First-principles data

the sodium lutetium sulfide NaLuS₂ (R-3m, no. 166) was studied in BLYP, where its calculated least direct gap equals 3.36 eV.
Within LDA, body-centered orthorhombic BeH₂ is found to have an energy of formation of -0.14 eV per atom. When BeH2 (phase not stated) is measured, the formation enthalpy is -4.6 kcal/mol (298.15 K).
B1 NaH was studied in AM05, where its lattice constant a equals 4.842 Å. As measured, NaH (Fm-3m) has a = 4.89 Å (rock salt).
LiGaS2 (Pna21) was studied in vdW-DF-cx, where its calculated least direct gap equals 3.02 eV. In the lab, LiGaS2 (Pna21) shows a band gap of 3.93 eV (300 K, optical absorption).
MnIrSn (F-43m) was studied in RPBE (remark: in its own antiferromagnetic order), where its net moment equals 0.00 μB per atom.
Within optB88-vdW, Reuss's bound, as under hydrostatic pressure, hexagonal La₂O₃ is found to have a bulk modulus of 114 GPa. Measurements on it find a bulk modulus of 102 GPa (powder, high-pressure X-ray diffraction).
rock-salt FeO was studied in BEEF-vdW, where its spin moment of Fe equals 3.40 μB. When it is measured, the ordered moment is 4.03 μB (for Fe, for the composition Fe₀.₉₉O, at 8 K, by neutron diffraction, on a powder).
Within HSE06+D3, rock-salt EuS is found to have an electronic permittivity of 7.15. In the lab, it shows an electronic permittivity of 5.
Within LDA, CeSn₃ intermetallic (Pm-3m, no. 221) is found to have a bulk modulus of 76 GPa. Experiment gives CeSn3 (Pm-3m) a bulk modulus of 54 GPa.
Within SCAN, Mn₃Sn intermetallic (P6₃/mmc, no. 194) is found to have a longitudinal speed of sound of 3.85 km/s, a transverse speed of sound of 2.55 km/s and a Debye temperature of 330 K.
the scandium chromium oxide Sc₃CrO₆ (R-3, no. 148) was studied in BEEF-vdW, where its lattice constant a equals 8.856 Å and its lattice constant c equals 10.319 Å. When it is measured, a = 8.82, c = 10.22 Å.
vacancy-ordered double perovskite Cs₂TeBr₆ was studied in BLYP, where its energy of formation equals -1.11 eV per atom.
B2 CsCl was studied in rev-vdW-DF2, where its isotropic shear modulus equals 11.7 GPa, its isotropic Young's modulus equals 29.1 GPa, its isotropic Poisson's ratio equals 0.246, its elastic constant C11 equals 38.0 GPa, its elastic constant C12 equals 9.7 GPa and its elastic constant C13 equals 9.7 GPa. Experiment gives it a shear modulus of 10 GPa, a Young's modulus of 25 GPa, a Poisson's ratio of 0.27 (cubic, 293 K, polycrystal average from single-crystal data), a C11 of 36.44 GPa (single crystal, 298 K) and a C12 of 8.82 GPa (CsCl type, single crystal, 298 K, adiabatic).
the chromium phosphide CrP₄ (C2/c, no. 15) was studied in SCAN, where its volume equals 15.9 Å³ per atom.
Within PBE, Cr₂K₃P₃S₁₂ (P2₁/c, no. 14) (remark: it relaxed far from the starting structure) is found to have an energy of formation of -0.73 eV per atom.
Within HSE06+D3, B1 ScN is found to have a calculated band gap of 0.84 eV. Measurements on it find a band gap of 1.2 eV (rock salt, ARPES).
Within rev-vdW-DF2, alpha-KHF2 (I4/mcm) (remark: without LO-TO splitting) is found to have a top optical phonon of 1461 cm⁻¹. In the lab, KHF2 (I4/mcm) shows a highest zone-centre phonon of 1450 cm⁻¹ (infrared absorption between 90 and 293 K).
K3YF6 (P21/c) was studied in LDA, where its highest phonon at Γ with LO-TO splitting equals 488 cm⁻¹.
Sc5Sn3 (P63/mcm) was studied in rev-vdW-DF2, where its lattice constant a equals 8.391 Å and its lattice constant c equals 6.046 Å. In experiments on Sc5Sn3 (P63/mcm), a = 8.35, c = 6.055 Å (diffraction).
Within DD-RSH-CAM with spin-orbit coupling, alpha-Cs₃Sb₂Cl₉ (P321, no. 150) (on the r2SCAN+rVV10 structure) is found to have a calculated least direct gap of 3.81 eV. In experiments on Cs3Sb2Cl9 (orthorhombic beta phase, Pnma), the optical gap is 2.98 eV (UV-vis diffuse reflectance).
Within B3LYP, Li₂B₄O₇ (I4₁cd, no. 110) is found to have a lattice constant a of 9.519 Å and a lattice constant c of 10.950 Å. Experimentally, it has a = 9.477, c = 10.286 Å (tetragonal).
Fe2Mo3O8 (P63mc) was studied in PBE, where its lattice constant a equals 5.813 Å and its lattice constant c equals 9.958 Å. Measurements on it find a = 5.782, c = 10.07 Å (single crystal, 300 K, synchrotron single-crystal XRD).
rhombohedral CsGeCl3 (R3m) (on the r2SCAN+rVV10 structure) was studied in QSGW, where its calculated band gap equals 4.04 eV.
rock-salt CsH (Fm-3m, no. 225) was studied in HSE06, where its calculated band gap equals 3.27 eV. As measured, it has a band gap of 4.4 eV (at zero pressure).
the potassium copper indium selenide K₂CuIn₃Se₆ (C2/c, no. 15) was studied in r2SCAN+D4, where its lattice constant a equals 11.498 Å, its lattice constant b equals 11.507 Å, its lattice constant c equals 21.280 Å and its cell angle β equals 97.86 degrees.
Within AM05, zinc-blende BP (F-43m) is found to have a volume of 11.5 Å³ per atom. As measured, it has a volume of 11.77 Å³/atom (diffraction).
the lithium iodide LiI (Fm-3m, no. 225) was studied in PBE+D3, where its electronic permittivity equals 4.35. When it is measured, the electronic permittivity is 3.8 (tabulated).
Within revPBE+D3, fcc Pb is found to have a bulk modulus of 46 GPa. Measurements on Pb (Fm-3m) find a bulk modulus of 43 GPa (300 K).
α-Sr was studied in PBEsol, where its bulk modulus equals 13 GPa. As measured, it has a bulk modulus of 11.61 GPa (fcc, 298 K, annealed).
L12 Rh₃Ta was studied in MS2, where its lattice constant a equals 3.847 Å. Measurements on Rh3Ta (Pm-3m) find a = 3.86 Å (L1_2).
Within PBE, cubic Ag₃PO₄ is found to have a volume of 14.2 Å³ per atom. Experimentally, it has a volume of 13.68 Å³/atom (diffraction).
the sodium tungsten oxide Na₂W₂O₇ (Cmce, no. 64) was studied in LDA, where its lattice constant a equals 7.157 Å, its lattice constant b equals 11.601 Å and its lattice constant c equals 14.471 Å. Measurements on Na2W2O7 (Cmce) find a = 7.216, b = 11.899, c = 14.716 Å (diffraction, on the paper's own axes).